{"compound": "tungsten dioxydifluoride (WO2F2)", "space_group": "Pmc21", "system": "(100)-plane biaxial strain: +2%", "method": "rev-vdW-DF2", "lattice constant a [Å]": 6.481, "lattice constant b [Å]": 3.964, "lattice constant c [Å]": 7.857, "density [g/cm³]": 4.176, "mean distance to the nearest neighbour [Å]": 1.815, "shortest distance from W to its first shell of neighbours [Å]": 1.775}
{"compound": "W4SSe7", "space_group": "Pm", "system": "+0.5% biaxial strain in the (001) plane", "method": "PBE+D3(BJ)", "volume [Å³ per atom]": 19.7}
{"compound": "lanthanum oxytelluride (La2O2Te)", "space_group": "I4/mmm", "system": "(001)-plane biaxial strain: +2%", "method": "GW (G0W0@PBEsol)", "theoretical smallest direct gap [eV]": 3.553}
{"compound": "Pb4AlRuTa2O12", "space_group": "I4/mmm", "method": "MACE-MPA-0 (machine-learned potential)", "volume [Å³ per atom]": 13.0}
{"compound": "1T'-molybdenum(IV) telluride", "system": "(001)-plane biaxial strain: +2%", "method": "PBE+D3(BJ)", "volume [Å³ per atom]": 24.8, "expt.": "unstrained MoTe2 (P63/mmc): volume 24.96 Å³/atom (diffraction)"}
{"compound": "Sr2HfRuO6", "space_group": "I4/m", "method": "PBEsol", "formation energy [eV per atom]": -2.69}
{"compound": "BaSr2Ti3O9", "space_group": "P4/mmm", "system": "(001)-plane biaxial strain: -1.6%", "method": "PET-OMat-S (machine-learned potential)", "volume [Å³ per atom]": 12.3}
{"compound": "Eu2YGe3Si2", "space_group": "Fdd2", "method": "PBE+U", "magnetic moment [μB per atom]": 0.00}
{"compound": "ordered Cd0.5Hg0.5I2", "space_group": "P-4m2", "method": "PET-OMat-S+D3(BJ) (machine-learned potential)", "formation energy [eV per atom]": -0.71}
{"compound": "tellurium (Te)", "space_group": "Pm-3m", "method": "PBEsol", "lattice constant a [Å]": 3.151, "density [g/cm³]": 6.771, "mean distance to the nearest neighbour [Å]": 3.151, "shortest distance from Te to its first shell of neighbours [Å]": 3.151, "longest distance from Te to its first shell of neighbours [Å]": 3.151, "expt.": "Te (hexagonal-rhombohedral, P3121): density 6.24 g/cm³ (293 K)"}
{"compound": "tantalum(IV) selenide (TaSe2)", "system": "isolated sheet, same cell size and shape as TaS2", "method": "PET-OMat-S (machine-learned potential)", "lowest optical phonon at the zone centre (negative if imaginary) [cm⁻¹]": 139.9}
{"compound": "NbWO4", "space_group": "Cmmm", "method": "AM05", "volume [Å³ per atom]": 11.3}